DFT results

columbite-(Mn) (manganese(II) niobate) by r2SCAN+D3 (remark: D3 may have made this false) => spin moment of Mn 4.11 μB
rock-salt CsF [Fm-3m], on the r2SCAN structure by G0W0 and the Bethe-Salpeter equation, for the lowest exciton, which may be dark or indirect (remark: estimated for the indirect exciton, with the direct one at 8.29 eV) => calculated optical gap 7.90 eV [measured: band gap 9.9 eV]
Pb4Ga4GeS12 [P-421c] by HSEsol => calculated band gap 3.0 eV [measured: band gap 2.28 eV (optical absorption edge)]
AgBiP2Se6 [R-3] by vdW-DF3-opt2 => calculated least direct gap 1.17 eV [measured: smallest direct gap 1.67 eV (20 K, micro-thermoreflectance)]
ThCr2Si2-type BaPd2As2 by HSE => lattice constant a 4.505 Å, lattice constant c 10.305 Å [measured: a = 4.489, c = 10.322 Å (ThCr2Si2-type tetragonal, single crystal, 300 K, powder X-ray diffraction)]
MgB4 [Pnma] by rVV10 => volume 9 Å³/atom [measured: volume 9.04 Å³/atom (diffraction)]
KAg2SbS4 [I-42m], using the r2SCAN-rVV10 relaxed structure by LC-ωPBE => calculated least direct gap 6.91 eV
Sr3Cu2Sc2O5S2 [I4/mmm] by HSEsol => lattice constant a 4.034 Å, lattice constant c 25.626 Å [measured: a = 4.07, c = 26.02 Å (powder X-ray diffraction)]
yttrium gallium garnet (YGG) by rVV10 => formation energy -2.7 eV/atom
Mg3Al2Si3O12 garnet by SCAN => elastic constant C33 309 GPa, elastic constant C44 92.4 GPa, elastic constant C66 92.4 GPa [measured: C44 92 GPa (pyrope, single crystal, 298 K, adiabatic)]
Cs2W3O9(TeO3) [P63] by vdW-DF2 => bulk modulus 51 GPa
strontium magnesium tetrafluoride [P21] by r2SCAN+D4 => lattice constant a 7.448 Å, lattice constant b 16.865 Å, lattice constant c 7.786 Å, cell angle β 105.01 degrees